{"formula": "In4GeS3", "sg": "I4/mmm", "xc": "r2SCAN meta-GGA", "formation energy [eV/atom]": -0.44}
{"formula": "Yb3InC", "sg": "Pm-3m", "case": "ε_[111] = -0.5%, uniaxial", "xc": "WC", "remark": "doubtful: differences from other cells or methods may come from unequal k-meshes, smearings or other settings", "density of states within about 0.2 eV of the Fermi level [states/eV per atom]": 2.803}
{"formula": "C18H16N4O2", "sg": "P-1", "case": "external pressure of 4 GPa", "xc": "rVV10", "volume [Å³/atom]": 7.6, "expt.": "C18H16N4O2 (P-1) at ambient pressure: volume 9.82 Å³/atom (293 K, diffraction)"}
{"formula": "Na2H4InO4Br", "sg": "P4/nmm", "case": "on the lattice of Na2H4InO4Cl", "xc": "DFT (PBEsol)", "computed band gap [eV]": 3.35}
{"formula": "UPt", "sg": "Cmcm", "case": "+3.6% (001) biaxial strain, out-of-plane dimension fixed", "xc": "DFT-LDA", "density of states within about 0.2 eV of the Fermi level [states/eV per atom]": 2.524, "mean Fermi velocity [10⁵ m/s]": 1.223, "spin polarisation near the Fermi level [%]": 36.19}
{"formula": "La2Cu2O5", "sg": "Pbam", "case": "(100)-plane biaxial strain: +0.8%", "xc": "HSE06 hybrid DFT", "density of states within about 0.4 eV of the Fermi level [states/eV per atom]": 0.173, "energy relative to the unstrained cell [meV/atom]": 0.748, "mean in-plane stress, positive in tension [GPa]": 1.269}
{"formula": "TiSnSe2Te2", "sg": "P2/m", "xc": "DFT-LDA", "lowest optical phonon at the zone centre (negative if imaginary) [cm⁻¹]": 47.38}
{"formula": "RhPdAs", "sg": "P4/nmm", "xc": "HSE06 hybrid DFT", "density of states within about 0.2 eV of the Fermi level [states/eV per atom]": 0.127, "shear modulus (Hill average) [GPa]": 49.01, "Young's modulus (Hill average) [GPa]": 134.3, "elastic constant C11 [GPa]": 230.8, "elastic constant C12 [GPa]": 135.6, "elastic constant C13 [GPa]": 127.2}
{"formula": "Ag5PdAl9", "sg": "R3", "case": "(10-10)-plane biaxial strain: +2.4%", "xc": "DFT (PBEsol)", "volume [Å³/atom]": 17.5}
{"formula": "Na2CdGeO4", "sg": "I-4", "xc": "DFT (PBEsol)", "elastic constant C13 [GPa]": 62.51, "elastic constant C33 [GPa]": 68.60, "elastic constant C44 [GPa]": 39.74, "Poisson's ratio (Hill average)": 0.357, "longitudinal speed of sound in a polycrystal [km/s]": 4.784, "transverse speed of sound in a polycrystal [km/s]": 2.258}
{"formula": "CaMnSb2", "sg": "P4/nmm", "xc": "AM05+U+SOC", "largest spin moment on one atom [μB]": 4.404, "largest orbital moment on one atom, in size [μB]": 0.019}
{"formula": "trirutile Ta2VO6", "case": "(001)-plane biaxial strain: +1%", "xc": "r2SCAN meta-GGA", "remark": "not the ground state", "volume [Å³/atom]": 11.7, "expt.": "unstrained Ta2VO6 (P42/mnm): volume 11.05 Å³/atom (diffraction)"}
{"formula": "SmSnO", "sg": "P4/nmm", "xc": "DFT (PBEsol)", "density [g/cm³]": 7.475, "mean distance to the nearest neighbour [Å]": 2.535, "lattice constant a [Å]": 3.980, "lattice constant c [Å]": 7.995, "mean distance from the Sm site to its 4 nearest neighbours [Å]": 2.266}
{"formula": "NaMnPO5", "sg": "P-1", "xc": "r2SCAN meta-GGA", "largest spin moment on one atom [μB]": 2.597}
{"formula": "CS14", "sg": "R-3m", "case": "external pressure of 0.5 GPa", "xc": "rVV10", "computed band gap [eV]": 2.02}
{"formula": "Ta4CrFe3", "sg": "I4/mmm", "xc": "DFT (PBEsol)", "lattice constant a [Å]": 4.282, "lattice constant c [Å]": 24.30, "density [g/cm³]": 14.06, "mean distance to the nearest neighbour [Å]": 2.620}
{"formula": "ilmenite zinc metastannate", "case": "ε_[0001] = -2%, uniaxial", "xc": "r2SCAN0", "computed smallest direct gap [eV]": 4.644, "expt.": "unstrained ZnSnO3 (R-3): band gap 3.7 eV (powder, optical absorption)"}
{"formula": "Ta3W3Ti2", "sg": "Immm", "case": "external pressure of 4 GPa", "xc": "HSE06 hybrid DFT", "density of states within about 0.2 eV of the Fermi level [states/eV per atom]": 0.677}
{"formula": "Cd2Pb3O8", "sg": "C2/m", "xc": "TPSS", "remark": "doubtful: it includes the strain energy of another functional's geometry", "formation energy [eV/atom]": -0.91}
{"formula": "C28H14Cl2N4", "sg": "P-1", "case": "+1.5% biaxial strain in the (001) plane", "xc": "rev-vdW-DF2", "remark": "doubtful: the gap is so narrow that the bands may be crossed or inverted", "computed band gap [eV]": 0.08}
{"formula": "ZrGeO4 (zirconium germanate)", "sg": "P4/nbm", "xc": "AK13", "mean electron effective mass [m_e]": 1.40}
{"formula": "NbMoCu3Al3", "sg": "Pmm2", "case": "ε_[001] = -1.2%, uniaxial", "xc": "HSE06 hybrid DFT", "density of states within about 0.2 eV of the Fermi level [states/eV per atom]": 0.343}
{"formula": "NaLi2Rh3S6", "sg": "R-3", "case": "under uniaxial strain of +1.6% in the [0001] direction, other dimensions fixed", "xc": "HSE06 hybrid DFT", "mean electron effective mass [m_e]": 0.56}
{"formula": "IFCl2", "sg": "P-1", "xc": "PET-MAD-S 1.6+D3(BJ) (machine-learned potential)", "remark": "without LO-TO splitting", "highest zone-center phonon frequency [cm-1]": 520}
{"formula": "In3Sc2P5", "sg": "R-3m", "xc": "DFT (PBEsol)", "formation energy [eV/atom]": -0.52}
{"formula": "MgCdRh8Zn4Sn2", "sg": "I4/mmm", "xc": "DFT (PBEsol)", "lowest optical phonon at the zone centre (negative if imaginary) [cm⁻¹]": 86.97}
{"formula": "Mo4Ir2PtAg", "sg": "Pmm2", "case": "(001)-plane biaxial strain: +2.25%", "xc": "r2SCAN-L", "density of states within about 0.2 eV of the Fermi level [states/eV per atom]": 0.612}
{"formula": "Ga4In3N7", "sg": "R3m", "xc": "DFT (PBEsol)", "formation energy [eV/atom]": 0.04}
{"formula": "C8H6N2O2S4", "sg": "P-1", "case": "at 1.5 GPa", "xc": "r2SCAN meta-GGA", "hole mass (harmonic mean over directions) [m_e]": 0.616}
{"formula": "1T-hafnium diselenide", "sg": "P-3m1", "case": "[11-20]–[1-100] shear strain: +1.12%", "xc": "GW (G0W0@HSE06)", "computed smallest direct gap [eV]": 2.522, "expt.": "unstrained HfSe2 (1T, P-3m1): smallest direct gap 2.02 eV (reflectivity)"}
{"formula": "CeNi", "sg": "Pm-3m", "xc": "DFT (PBEsol)", "remark": "without LO-TO splitting", "highest zone-center phonon frequency [cm-1]": 119}
{"formula": "Be4OsGe", "sg": "F-43m", "case": "at the lattice parameters of Be4FeGe", "xc": "HSE06 hybrid DFT", "computed band gap [eV]": 0.00}